Calculated properties

compound, space group, case, functional, remark, mean atomic volume [Å3/atom], experimental value
orthorhombic TiGeO4, Pmmm, -, PET-MAD-S 1.6 (machine-learned potential), -, 9.9, -
orthorhombic ordered Sn0.5Si0.5O2, Cmmm, biaxially strained by -1% in the (001) plane, rigid-ion Morse (force field), -, 10.0, -
HgMnS2, R3m, -, SevenNet-0 (machine-learned potential), not the ground state, 24.5, -
orthorhombic TaMo3S6Se2, Imm2, uniaxial strain ε = -1% along [100], PBE+D3(BJ), -, 18.1, -
zinc-blende GaSb, F-43m, -, GGA-PBEsol, -, 28.6, -
Pd2TeSe3, Pc, -4.5% biaxial strain in the (001) plane, rev-vdW-DF2, -, 21.8, -
rhombohedral KLuS2, R-3m, at a pressure of 0.5 GPa, r²SCAN, -, 24.5, "KLuS2 (R-3m) at ambient pressure: volume = 24.61 Å³/atom (301 K, diffraction)"
tetragonal ordered InP0.5Sb0.5, P-4m2, "33% unlike-species pairs, P-4m2 ordering", PET-OMAD-S (machine-learned potential), -, 29.7, -
tetragonal Na3AgO3, P42/mnm, -, GGA-PBEsol, -, 14.4, -
1T-RhTe2, -, -, GGA-PBE, -, 26.2, RhTe2 (Pa-3): volume = 22.27 Å³/atom (diffraction)
TiTaCSi, R3m, at 6 GPa, r²SCAN, -, 13.1, -
tetragonal TlCuSnN2, P-4m2, -, BLYP, -, 20.5, -